First-principles data

PBEsol run on Fe2NiGa inverse Heusler alloy finished: volume = 11 Å^3/atom [lab value: Fe2NiGa (Fm-3m): volume 12.07 Å³/atom (diffraction)]
r²SCAN run on Ti3IrCo2 in P-3m1, trigonal, nickel atom occupying a cobalt lattice site (site 2 of 3), 1 in every 12 substituted (remark: doubtful) finished: substitution energy = 0.4 eV
r²SCAN run on Co3Si in Cmcm, (001) surface, 7.3 Å film finished: DOS near E_F (about ±0.2 eV) = 0.546 states/eV per atom, near-E_F spin polarization = -39.49 %, highest spin moment of any atom = 1.997 μ_B
r2SCAN+D3(BJ) run on Ba3MgGe2 (100) in Ibam, orthorhombic, slab thickness = 11.5 Å finished: WF = 2.7 eV
PBEsol run on Sc6Zn6SnSi2 in C2/m, monoclinic finished: E_f = -0.5 eV per atom
HSE06 run on Co6SiGe2 in P-62m (remark: doubtful: the cells may be in different spin or electronic states, so their differences needn't come from the stated change) finished: DOS near E_F (about ±0.4 eV) = 0.340 states/eV per atom, near-E_F spin polarization = -30.89 %, highest spin moment of any atom = 1.776 μ_B
PBEsol run on Ti4MnCo5 in P4/mmm, (110) surface, 8.3 Å film finished: magnetization M = 0.5 μ_B/atom
HSE06 run on YGe in Pnma, orthorhombic, aluminum atom occupying a germanium lattice site, 1 in every 16 substituted finished: DOS near E_F (about ±0.4 eV) = 0.386 states/eV per atom
PBEsol run on FrSrF3 in Pm-3m, neutral Sr vacancy, 35-atom cell finished: net spin magnetization integrated over the cell = 2 μ_B, highest spin moment of any atom = 0.207 μ_B
TASK run on PH4Br in P4/nmm, tetragonal finished: m_h* (harmonic average over directions) = 2.495 m_e
rev-vdW-DF2 run on PtGe2, (110)-cut slab, roughly 11 Å in thickness, outermost Pt sites occupied by Pd finished: DOS near E_F (about ±0.2 eV) = 0.355 states/eV per atom
v2-sregTM run on Nb2Ti3C5 (100) in C2/m, monoclinic, slab thickness = 13.3 Å finished: DOS near E_F (about ±0.2 eV) = 0.319 states/eV per atom
rVV10 run on Pt4S3Se3Te2 in P1, As substituting for Te (site 1 of 2), 1 in 4 finished: DOS near E_F (about ±0.4 eV) = 0.356 states/eV per atom
r²SCAN run on Mg2LaAu4Zn (10-10) in R-3m, rhombohedral, slab thickness = 3.9 Å finished: WF = 3.1 eV
r²SCAN run on Al4As3Sb in P3m1, neutral Al interstitial, 64-atom cell, from the pure elements finished: defect formation enthalpy ΔH_f = 3.1 eV
PBEsol run on Ti4Co7Ge6 in Im-3m, cubic, neutral hydrogen interstitial defect, vs. pure elements, 34 atoms/cell finished: defect formation enthalpy ΔH_f = 0.2 eV
PBEsol run on LaHfRh2 in P4/mmm, neutral Rh vacancy, 32-atom cell, from the pure elements finished: defect formation enthalpy ΔH_f = 1.9 eV
HSE06 run on Zn12In in C2/m, monoclinic, neutral zinc vacancy defect (site 3 of 3), In-rich environment, 26 atoms per supercell (remark: doubtful: it includes the strain energy of another functional's geometry) finished: defect formation enthalpy ΔH_f = 0.1 eV
HSE06 run on TlCl (001) in Fm-3m, cubic, slab thickness = 15.8 Å finished: electron affinity χ = 2.4 eV
PBEsol run on Co5PdNi6 in Cmmm (remark: without LO-TO splitting) finished: maximum zone-center phonon frequency (no LO-TO splitting) = 286 cm-1
vdW-DF2 run on Au6CuAl2 (001) in Fmmm, orthorhombic, slab thickness = 12.4 Å (remark: doubtful) finished: DOS near E_F (about ±0.2 eV) = 0.322 states/eV per atom
N12 run on ordered SrS0.2Se0.8 in I4/mmm, tetragonal, neutral selenium vacancy defect (site 2 of 2), vs. pure elements, 30 atoms/cell (remark: doubtful: it includes the strain energy of another functional's geometry) finished: defect formation enthalpy ΔH_f = 4.2 eV
PBEsol run on Sc3SeS2 in Immm, neutral Sc vacancy (site 2 of 2), 30-atom cell finished: DOS near E_F (about ±0.4 eV) = 0.465 states/eV per atom
vdW-DF-C09 run on La2AuP2O in C2/m (remark: doubtful: it includes the strain energy of another functional's geometry) finished: E_f = -1.8 eV per atom
r2SCAN+rVV10 run on As2O3 in C2, monoclinic, ultrathin sheet, 3 ML finished: electron affinity χ = 2.2 eV
r²SCAN run on LiFeO3 in P1, triclinic, neutral iron vacancy defect (site 2 of 2), vs. pure elements, 30 atoms/cell (remark: not the ground state; doubtful: the run may have ended in a false, metastable or unconverged electronic or spin state) finished: defect formation enthalpy ΔH_f = 10.4 eV
PBEsol run on ordered Zr0.25Ti0.75Zn2 in P3m1, trigonal, neutral zinc vacancy defect (site 1 of 4), vs. pure elements, 36 atoms/cell finished: defect formation enthalpy ΔH_f = 1.8 eV
WC run on BaSr2LaIn4 in I4/mmm, tetragonal finished: computed VBM–CBM gap = 0.0 eV
rVV10 run on SbGaTe3 in P2_1/m, monoclinic, ultrathin sheet, 2 ML finished: E_vac − E_VBM = 4.9 eV
r2SCAN+D3(BJ)-ATM run on Ca5Au2 in C2/c, (001) surface, 11.4 Å film finished: computed VBM–CBM gap = 0.0 eV
v2-sregTM run on ScPdAu4 (010) in C2/m, monoclinic, slab thickness = 17.3 Å finished: WF = 4.8 eV
r²SCAN run on NiCu in P6_3/mmc, hexagonal, neutral copper-on-nickel antisite, Cu-rich environment, 36 atoms per supercell finished: defect formation enthalpy ΔH_f = -0.2 eV